Simulation summary

We ran DFT-PBEsol on lithium cyanamide in I4/mmm (-1% biaxial strain parallel to (001)) and found that its mean electron effective mass is 0.72 electron masses.

When CuTeAsSe in R3m is calculated with DFT-r2SCAN, the mean electron effective mass is 0.35 electron masses.

When Y₄SiO₈ in C2/m (under an applied pressure of 1.5 GPa) is calculated with DFT-r2SCAN, the mean electron effective mass is 0.57 electron masses.

We ran vdW-DF-cx on Rb₂LaYO₄ in P2/m and found that its mean electron effective mass is 0.62 electron masses.

We ran EV93 on Zn₂HgSe₃ in P1 (lattice fixed to that of Zn₂HgS₃) (remark: doubtful) and found that its mean electron effective mass is 0.17 electron masses.

We ran DFT-HSE06 on CsAgAu₂Se₂ in C2/m (-0.8% biaxial strain parallel to (001)) and found that its mean electron effective mass is 0.39 electron masses.

We ran r2SCAN+D3(BJ) on C7H8N4Te in P21 (remark: doubtful: the cell isn't fully relaxed) and found that its mean electron effective mass is 4.61 electron masses.

When NaAu3ZrTe4 in Imm2 is calculated with vdW-DF3-opt2 (remark: doubtful: the gap is so narrow that the bands may be inverted), the mean electron effective mass is 0.09 electron masses.

We ran r2SCAN+D3(BJ) on C30H18 in C2/c (at 8 GPa) and found that its mean electron effective mass is 0.71 electron masses.

We ran HISS on C8H8N2O2 in C2/c (at 3 GPa) and found that its mean electron effective mass is 1.30 electron masses.

When Sr4As2ClBr in P-1 (at 1.5 GPa) is calculated with DFT-r2SCAN, the mean electron effective mass is 0.37 electron masses.

We ran DFT-PBEsol on antiperovskite Sr₃GeO in Pnma (under biaxial strain of +1.5% in the (001) plane, other dimensions fixed) and found that its mean electron effective mass is 0.14 electron masses.

We ran AK13 on Cd₂Al₂S₂Se₃ in P3̄m1 (lattice fixed to that of Mg₂Al₂S₂Se₃) and found that its mean electron effective mass is 0.38 electron masses.

We ran DFT-PBEsol on hexagonal zinc sulfide ([11̄00], [112̄0] shear strain component = +3.6%) and found that its mean electron effective mass is 0.17 electron masses. In the lab, unstrained ZnS (P63mc) shows an electron mass of 0.28 m_e (experimental value quoted from Madelung's 1992 compilation).

We ran DFT-r2SCAN on manganese niobate in P4₂/mnm (remark: doubtful) and found that its mean electron effective mass is 1.25 electron masses.

When CdZn5S6 in R3 (+4.5% uniaxial strain along [11-20], other dimensions held) is calculated with DFT-PBEsol, the mean electron effective mass is 0.15 electron masses.

We ran DFT-r2SCAN on BeSnPAs in Cc and found that its mean electron effective mass is 0.32 electron masses.

We ran MS2 on GeSi₅ in P2/c (remark: doubtful) and found that its mean electron effective mass is 0.33 electron masses.

We ran rVV10 on C6Cl6 in P21/c and found that its mean electron effective mass is 0.75 electron masses.

When C₁₄H₄Te₁₂ in P2₁ is calculated with rVV10, the mean electron effective mass is 1.43 electron masses.

We ran r2SCAN+D3(BJ) on C₄H₆Cl₁₀Si₄ in P1̄ (remark: doubtful: the cell isn't fully relaxed) and found that its mean electron effective mass is 0.86 electron masses.

When C6H2F4 in P21/c is calculated with r2SCAN+D3(BJ), the mean electron effective mass is 2.52 electron masses.

When Cs₂Na₂ZrSe₄ in C222 is calculated with DFT-PBEsol (remark: doubtful), the mean electron effective mass is 0.50 electron masses.

When lead carbonate in Pmmn is calculated with TASK (remark: doubtful), the mean electron effective mass is 3.50 electron masses.